Within optB86b-vdW, PdFe [Pm-3m] (remark: not the ground state) is found to have an E_f of 0.1 eV per atom.
Within r2SCANh, GeBiSbTe4 [P21/m] is found to have a calculated minimum direct band gap of 0.991 eV. Experimentally, GeBiSbTe4 (trigonal, R-3m) has a band gap of 0.2 eV.
Cs2NaNF6 [Fm-3m, #225] (at 6 gigapascals) was studied in r2SCAN+D4+SOC, where its electron effective mass equals 1.56 m₀.
MnPd3Ni4 [I4/mmm] was studied in PBEsol, where its density of electronic states g(E) within roughly 0.2 eV on either side of the Fermi level equals 1.271 states/eV per atom, its spin polarisation near the Fermi level equals -37.59 %, its maximum spin magnetic moment on a single atom equals 3.440 Bohr magnetons, its magnetocrystalline anisotropy per atom (positive favours an easy axis over an easy plane) equals -0.043 meV atom⁻¹, its MAE per unit volume (positive for easy-axis anisotropy) equals -0.552 MJ/m³ and its orbital moment of the most magnetic element equals 0.012 Bohr magnetons.
C16H24F4CuN2 [C2, #5] was studied in optB86b-vdW+U, where its magnetic moment per atom equals 0.0 μB per atom.
NaLuTe2 [R-3m, #166] was studied in r2SCAN, where its mean atomic volume equals 31 Å3/atom.
VPt4S6Se4 [P3m1, #156] was studied in r2SCAN+rVV10, where its E_f equals -0.6 eV per atom.
ruthenium triiodide [P63/mcm, #193] was studied in rev-vdW-DF2, where its density of electronic states g(E) within roughly 0.2 eV on either side of the Fermi level equals 0.961 states/eV per atom.
CaGa2SSe3 [P1, #1] was studied in mBJ, where its electron effective mass equals 0.41 m₀.
Within LDA (VWN), UPd2Si2 [I4/mmm, #139] (biaxial ε∥ = +2.4%, (001) plane) is found to have a magnetic moment per atom of 0.0 μB per atom.
trichromium dicarbide [P4/mbm, #127] (biaxial ε∥ = +1%, (110) plane) was studied in PBEsol, where its mean atomic volume equals 8 Å3/atom. In experiments on unstrained Cr3C2 (Pnma), the volume is 8.98 Å³/atom (diffraction).
CaMnCl5 [C2/c, #15] was studied in r2SCAN, where its magnetic moment per atom equals 0.6 μB per atom.
Ni3AlZn2Ga [C2/m, #12] (biaxial ε∥ = -1.6%, (010) plane) was studied in r2SCAN, where its density of electronic states g(E) within roughly 0.2 eV on either side of the Fermi level equals 0.470 states/eV per atom, its strain energy equals 6.232 meV atom⁻¹ and its average in-plane stress (tensile positive) equals -4.777 GPa.
Within LDA, RuPdAs [F-43m, #216] is found to have a density of electronic states g(E) within roughly 0.2 eV on either side of the Fermi level of 0.464 states/eV per atom and an average Fermi velocity of 6.239 10⁵ m/s.
Pb2Cd4Se3Te3 [Cm] (at 4.5 GPa) was studied in r2SCAN, where its directionally averaged hole effective mass (harmonic mean) equals 0.595 m₀.
indium pyrosilicate [C2/m, #12] (-4.5% biaxial strain in (010), no Poisson relaxation) was studied in DD-RSH-CAM, where its calculated minimum direct band gap equals 7.366 eV.
La2YO2 [I4/mmm, #139] was studied in HSE06, where its lowest optical phonon frequency at Γ (imaginary shown as negative) equals 39.18 cm^-1.
Pt2NiSi3 [R3m, #160] (biaxial ε∥ = -2%, (11-20) plane) was studied in PET-MAD-S 1.6 (machine-learned potential), where its mean atomic volume equals 15 Å3/atom.
AgCuNiSn [Pmmm, #47] was studied in rVV10, where its density of electronic states g(E) within roughly 0.2 eV on either side of the Fermi level equals 0.476 states/eV per atom and its average Fermi velocity equals 6.486 10⁵ m/s.
GdMnRuGe2 [I-4m2, #119] was studied in SOGGA11, where its density of electronic states g(E) within roughly 0.2 eV on either side of the Fermi level equals 0.406 states/eV per atom, its spin polarisation near the Fermi level equals -26.42 % and its maximum spin magnetic moment on a single atom equals 6.806 Bohr magnetons.
Within PBEsol, C15 LaOs2 [Fd-3m, #227] is found to have a calculated VBM–CBM gap of 0.0 eV. Experimentally, it has a band gap of 0 eV (C15, a metal, no gap).
Within mBEEF, Ti2Ga [Cmcm, #63] ([001], [100] shear strain component = +4.5%) is found to have a calculated VBM–CBM gap of 0.0 eV.
MnCoSn2 [P6/mmm, #191] (parallel spin configuration) was studied in PBEsol+SOC, where its maximum spin magnetic moment on a single atom equals 2.157 Bohr magnetons and its largest magnitude of the atomic orbital moment μL equals 0.023 Bohr magnetons.
C6H8Br4Hg2N2 [P-1, #2] was studied in r2SCAN+D3(BJ), where its compression modulus equals 12 GPa.
Within HSE03, PtMn [P4/mmm, #123] (+3% biaxial strain in (100), no Poisson relaxation) is found to have a calculated VBM–CBM gap of 0.0 eV. Experimentally, unstrained PtMn (P4/mmm) has a band gap of 0 eV (metallic, no gap).
Within LDA, Tl2MnSiSe4 [I-42m, #121] is found to have a magnetic moment per atom of 0.0 μB per atom.
Within PET-MAD-S 1.6+D3(BJ) (machine-learned potential), stannic sulfide [R-3m, #166] (biaxial ε∥ = +0.5%, (10-10) plane) is found to have a mean atomic volume of 23 Å3/atom.
Pb3ZrTi2O9 [Cmmm] (at 6 GPa) was studied in r2SCAN, where its a equals 5.616 angstrom, its b equals 16.83 angstrom, its c lattice constant equals 3.996 angstrom, its ρ_calc equals 8.374 g/cc, its mean distance to the closest neighbouring atom equals 2.082 angstrom and its average nearest-neighbor distance at the 12-coordinate Pb site equals 2.815 angstrom.
Within HSE06, Sn2ZrPbO6 [P4mm] (at 7.5 GPa) is found to have a mean atomic volume of 13 Å3/atom.
C10F4N4S4 [P21/c, #14] was studied in PET-MAD-S 1.6+D3(BJ) (machine-learned potential), where its GH equals 4.36 GPa, its E_VRH equals 11.26 GPa and its νH equals 0.291.
Ga5P3As2 [C2, #5] was studied in LDA, where its directionally averaged hole effective mass (harmonic mean) equals 0.149 m₀.
Within bond-order (force field), Cd2Zn5Te7 [R3m] (-0.5% biaxial strain in the (0001) plane) is found to have a strain energy of 0.338 meV atom⁻¹ and an average in-plane stress (tensile positive) of -0.381 GPa.